Simulation summary

Experiment gives CdGa2O4 (Fd-3m) a band gap of 3.5 eV (powder, diffuse reflectance). Calculations on spinel CdGa2O4 (Fd-3m) with HSE06@PBE yield a calculated smallest valence-to-conduction band gap at the same k-point of 3.042 eV.
Calculations on YScAl2O6 (No. 164) (under biaxial strain of -1.2% in the (10-10) plane) with r²SCAN yield a cell volume per atom of 11 A^3/atom.
Experiment gives CuZr (amorphous, metallic glass) a density of 7.33 g/cm³. Calculations on CuZr (No. 8) with PBEsol yield an a of 6.426 Å, a unit-cell parameter b of 8.157 Å, a unit-cell parameter c of 5.322 Å, a D_calc of 7.618 g/cm3, a mean nearest-neighbour distance of 2.611 Å and a lattice angle β of the conventional cell of 104.7 degrees.
As measured, BaMnO3 (β, hexagonal, P63/mmc) has a density of 6.11 g/cm³ (X-ray density). With r²SCAN, we obtain for BaMnO3 (No. 160) an a of 5.666 Å, a unit-cell parameter c of 20.89 Å, a D_calc of 6.182 g/cm3, a mean nearest-neighbour distance of 2.088 Å, a d_min(Ba–first shell) of 2.833 Å and a maximum distance from Ba to its first-shell neighbors of 2.945 Å.
Calculations on Sc3InN4 (No. 139) (biaxially strained by +2% in the (001) plane, cell otherwise fixed) with PBEsol yield a mean nearest-neighbour distance of 2.238 Å, a d_min(N–first shell) of 2.181 Å and a maximum distance from N to its first-shell neighbors of 2.347 Å.
Calculations on AgGaO2 (No. 123) with r2SCAN+D3(BJ) yield an enthalpy of formation of -0.9 eV/atom.
With MS2, we obtain for GeSi3 (No. 26) (shear strain of +4.5% between the [001] and [100] directions) a calculated VBM–CBM gap of 0.6 eV.
Calculations on MgCo4S6 (R-3) with PBEsol yield a cell volume per atom of 13 A^3/atom.
Calculations on Cd5ZnO6 (No. 8) with MACE-MPA-0 (machine-learned potential) yield an enthalpy of formation of -1.2 eV/atom.
With SevenNet-0 (machine-learned potential), we obtain for W5Ge3 (No. 193) (under biaxial strain of +1% in the (10-10) plane) a cell volume per atom of 16 A^3/atom.
With vdW-DF-cx, we obtain for TaNbN2 (P-6m2) a density of states within about 0.2 eV of the Fermi energy of 0.192 states/eV per atom and an average electron speed at the Fermi level of 4.399 10⁵ m/s.
Calculations on WTi3O8 (No. 12) with LDA yield a density of states within about 0.4 eV of the Fermi energy of 0.545 states/eV per atom and a maximum spin magnetic moment on a single atom of 0.000 μ_B.
Calculations on a sheet of CdI2 with r²SCAN yield a hole conductivity effective mass (directional harmonic mean) of 0.715 mₑ.
With r²SCAN, we obtain for Zr3TiO8 (No. 115) a calculated smallest valence-to-conduction band gap at the same k-point of 2.711 eV.
Calculations on D023 HfAl3 (I4/mmm) (-2% uniaxial strain along [001]) with PBEsol yield an average transverse strain of 0.416 %.
With HSE06@PBE, we obtain for CuAu-ordered GaAlAs2 (No. 115) a calculated VBM–CBM gap of 1.9 eV.
Calculations on CsLiGe2 (Imm2) with PBEsol yield a lowest zone-center optical phonon frequency (negative if imaginary) of -30.07 cm-1.
Calculations on BaSrF2Cl2 (No. 166) with PET-MAD-S 1.6 (machine-learned potential) yield an elastic stiffness coefficient c44 of 11.59 GPa.
Calculations on Al2InGaO6 (No. 146) (at a pressure of 6 GPa) with r2SCAN+rVV10 yield a cell volume per atom of 9 A^3/atom.
Calculations on CdInAlO4 (No. 160) (under biaxial strain of -1.6% in the (11-20) plane) with PBEsol yield a cell volume per atom of 12 A^3/atom.
Calculations on HfMoN2 (No. 58) (uniaxial [010] strain of -0.5%) with PET-OMAD-S (machine-learned potential) yield a ΔE vs. the undeformed cell of 0.452 meV per atom and an applied uniaxial stress (σ > 0 for tension) of -2.687 GPa.
With PET-OMAD-S (machine-learned potential), we obtain for NiCu2Zn (P4/mmm) (-3% uniaxial strain along [001]) a ΔE vs. the undeformed cell of 3.503 meV per atom and an applied uniaxial stress (σ > 0 for tension) of -3.102 GPa.
Calculations on BaPd2CS (P4mm) with PBE (remark: doubtful: it includes the strain energy of another functional's geometry) yield an enthalpy of formation of -0.2 eV/atom.
With PW91, we obtain for Ag4PdAuSn2 (No. 6) a density of states within about 0.2 eV of the Fermi energy of 0.310 states/eV per atom.
With PBEsol, we obtain for LaBiO3 (R3c) (+2% uniaxial strain along [0001]) an a of 6.208 Å, a unit-cell parameter c of 15.12 Å, a D_calc of 7.815 g/cm3, a mean nearest-neighbour distance of 2.296 Å, a d_min(La–first shell) of 2.369 Å and a maximum distance from La to its first-shell neighbors of 2.489 Å.
With SevenNet-0+D3(BJ) (machine-learned potential), we obtain for InAlO3 (No. 12) (remark: without LO-TO splitting) a highest phonon wavenumber at q = 0 (without LO–TO splitting) of 760 cm-1.
With MACE-MPA-0 (machine-learned potential), we obtain for HgZnTe2 (No. 156) an enthalpy of formation of -0.3 eV/atom.
Calculations on AgY2Ge2 (No. 127) with PBEsol yield an enthalpy of formation of -0.8 eV/atom.
With PBE, we obtain for LiAg3Rh2O6 (No. 12) a density of states within about 0.4 eV of the Fermi energy of 0.493 states/eV per atom, a spin polarization P close to the Fermi level of -40.67 % and a maximum spin magnetic moment on a single atom of 0.554 μ_B.
With optB86b-vdW+U, we obtain for CdMn3Se4 (No. 156) an electron band mass of 0.09 mₑ.
Calculations on a sheet of FeCrO4 (ΔL/L_0 = +3% along the in-plane direction orthogonal to a shortest lattice vector, other dimensions clamped) with PET-OMat-S (machine-learned potential) yield a ΔE vs. the undeformed cell of 6.283 meV per atom and a uniaxial stress (tension positive) of 2.482 N/m.
Calculations on HfZr3Si8 (No. 38) (in the HfTi3Si8 lattice) with r²SCAN yield a density of states within about 0.4 eV of the Fermi energy of 0.190 states/eV per atom.